- YB$_2$C$_2$ (space group No. 127): r2SCAN modulus of rigidity (G) 131 GPa, modulus of elasticity 318 GPa, transverse contraction ratio 0.21, mass per unit volume 4.39 g/cc, bulk modulus 162 GPa, universal elastic anisotropy index 0.99 [measured: shear modulus 87 GPa (polycrystal), Young's modulus 207 GPa (polycrystal), bulk modulus 116 GPa (polycrystal)]
- Pd$_3$PtSe$_4$ (space group No. 84): r2SCAN modulus of rigidity (G) 28.5 GPa, modulus of elasticity 78.4 GPa, transverse contraction ratio 0.38, mass per unit volume 8.57 g/cc, bulk modulus 105 GPa, universal elastic anisotropy index 0.68